Simulation summary

* Zn4S3Te in R3m, neutral Zn vacancy (site 1 of 4), 32-atom cell: HSE06 (remark: doubtful: the moment doesn't fit the electron count, so bands are partly filled on this k-mesh) calculated maximum gap around the Fermi energy 1.629 eV, calculated occupied-unoccupied gap 0.000 eV, net spin magnetic moment per cell 1 Bohr magnetons, largest atomic spin magnetic moment 0.269 Bohr magnetons
* Al3P2Sb in I-4m2, mercury substitutional on aluminum (next to 2 P and 2 Sb), 1 of 15 replaced: HSE06 calculated maximum gap around the Fermi energy 0.872 eV, calculated occupied-unoccupied gap 0.000 eV
* triclinic niobium trisulfide, vanadium substitutional on niobium (site 1 of 2), 1 of 8 replaced: HSE06 calculated maximum gap around the Fermi energy 1.098 eV, calculated occupied-unoccupied gap 1.098 eV; vs experiment: undoped NbS3 (P-1): band gap = 1.0 eV (photoconduction edge)
* LaBaF5 in C2/c, neutral antisite lanthanum on the barium sublattice, 28 atoms per supercell: HSE03 calculated maximum gap around the Fermi energy 7.066 eV, calculated occupied-unoccupied gap 1.628 eV, net spin magnetic moment per cell 1 Bohr magnetons, largest atomic spin magnetic moment 0.200 Bohr magnetons
* strontium disulfide in C2/c, neutral interstitial sulfur, 24 atoms per supercell: ωB97X calculated maximum gap around the Fermi energy 7.130 eV, calculated occupied-unoccupied gap 7.130 eV; vs experiment: SrS2 (C2/c): band gap = 2.47 eV (nanostructure, diffuse reflectance)
* Ti2HfMg3N6 in C2/m, neutral interstitial nitrogen, 48 atoms per supercell: HSE06 calculated maximum gap around the Fermi energy 1.179 eV, calculated occupied-unoccupied gap 1.179 eV, net spin magnetic moment per cell 1 Bohr magnetons, largest atomic spin magnetic moment 0.345 Bohr magnetons
* Ca2SnGeSe4 in P2/m, neutral Se vacancy (next to 3 Ca, 2 Ge and 1 Sn), 32-atom cell: PBEsol calculated maximum gap around the Fermi energy 0.744 eV, calculated occupied-unoccupied gap 0.744 eV
* double perovskite WMnCa2O6: HSE06 (remark: not the ground state) calculated maximum gap around the Fermi energy 2.369 eV, calculated occupied-unoccupied gap 2.369 eV, largest atomic spin magnetic moment 4.370 Bohr magnetons; vs experiment: ordered moment = 4.91 μB (for Mn, 1.9 K, neutron powder diffraction)
* AlGa4P2As3 in Imm2, neutral antisite arsenic on the aluminum sublattice, 50 atoms per supercell: PBEsol calculated maximum gap around the Fermi energy 0.502 eV, calculated occupied-unoccupied gap 0.502 eV
* NiWO4 in P2/c, Pt substituting for Ni, 1 in 4: HSE06 (remark: doubtful: the moment doesn't fit the electron count, so bands are partly filled on this k-mesh) calculated maximum gap around the Fermi energy 2.012 eV, calculated occupied-unoccupied gap 0.000 eV, net spin magnetic moment per cell 5.5 Bohr magnetons, largest atomic spin magnetic moment 1.712 Bohr magnetons; vs experiment: undoped NiWO4 (monoclinic wolframite, P2/c): band gap = 3.0 eV (powder, 300 K, optical absorption)
* SiWO5 in C2/c, vanadium substitutional on silicon, 1 of 4 replaced: HSE06 calculated maximum gap around the Fermi energy 2.917 eV, calculated occupied-unoccupied gap 0.176 eV, net spin magnetic moment per cell 1 Bohr magnetons, largest atomic spin magnetic moment 0.219 Bohr magnetons
* Ga5As3Sb2 in Cm, neutral Sb vacancy, 30-atom cell: PBE0 (remark: doubtful: a hybrid seldom loses a moment, so this one has probably kept a false state from its start) calculated maximum gap around the Fermi energy 0.766 eV, calculated occupied-unoccupied gap 0.000 eV, net spin magnetic moment per cell 0.000 Bohr magnetons, largest atomic spin magnetic moment 0.000 Bohr magnetons; vs experiment: GaAs0.6Sb0.4 (alloy, F-43m): band gap = 0.95 eV (298 K, E0 transition; flash-evaporated films and bulk samples, optical measurement)